At the HSEsol level, V3Mo (space group #63) shows a theoretical band gap of 0.0 eV.
At the HSE12 level, FeSi4P4 (space group #1) shows a theoretical band gap of 2.0 eV. Measurements on FeSi4P4 (P1) find a band gap of 1.18 eV (powder, diffuse reflectance).
According to PBEsol, a (100)-cut slab of TiMn2Ga3 (about 8 Å thick ({110} on the underlying tetragonal axes), with Sn for the outermost Ga) has a work function of 4.1 eV.
According to r2SCAN, a (10-10)-cut slab of Y3NiIn5 (about 13 Å thick (on the ordered crystal's own axes)) has a work function of 3.7 eV.